formula & symmetry & system & method & remark & Poisson's ratio (Hill average) & longitudinal speed of sound in a polycrystal [km/s] & transverse speed of sound in a polycrystal [km/s] & elastic Debye temperature [K] & observed \\
\hline
sphalerite-type CdTe & - & - & DFT-PBE & - & 0.333 & 3.118 & 1.562 & 157.4 & Poisson's ratio = 0.4, longitudinal speed of sound = 3.35 km/s (zincblende), transverse speed of sound = 1.7 km/s (zincblende, 300 K), Debye temperature = 160 K (calorimetric, limit T to 0 K) \\
Ir2Th & Fd-3m & - & DFT-PBEsol & - & 0.330 & 4.286 & 2.161 & 273.2 & Debye temperature = 230 K (calorimetric, T³ term of the low-temperature heat capacity) \\
B2 NiAl & Pm-3m & - & DFT-PBEsol & - & 0.301 & 6.777 & 3.613 & 528.8 & Poisson's ratio = 0.313 (298 K) \\
WO & Pm-3m & - & DFT-r2SCAN & - & 0.337 & 5.824 & 2.886 & 425.7 & - \\
VHf3N4 & Pm-3m & - & DFT-r2SCAN & doubtful & 0.261 & 6.516 & 3.707 & 552.7 & - \\
ScNiBi & F-43m & on the lattice of ScNiSb & PBEsol+U & - & 0.278 & 4.860 & 2.694 & 341.4 & - \\
HgF2 & Fm-3m & on the lattice of CdF2 & LDA+U & - & 0.432 & 4.521 & 1.561 & 227.5 & - \\
rock-salt ScN & Fm-3m & on the lattice of HfN & DFT-PBEsol & - & 0.187 & 9.839 & 6.106 & 892.6 & unstrained ScN (Fm-3m): Debye temperature = 721 K \\